yttrium scandium selenide YScSe₂ [No. 160], neutral Hᵢ, 28-atom cell / r²SCAN / DOS within ~0.4 eV of EF 0.454 states/eV per atom
hafnium molybdenum silicide Hf₂Mo₃Si₄ [No. 14], (100)-oriented surface, 12.5 Å film / r²SCAN / DOS within ~0.2 eV of EF 0.558 states/eV per atom
PbSeO4 [P21/c], (001) surface, 3.5 Å film / HSE / computed VBM–CBM gap 5.30 eV; vs measured: bulk PbSeO4 (P21/c): band gap = 4.3 eV (powder, diffuse reflectance)
Rh2Ga2Ge [P-3m1] / N12 (remark: doubtful: it includes the strain energy of another functional's geometry) / formation energy per atom -0.58 eV per atom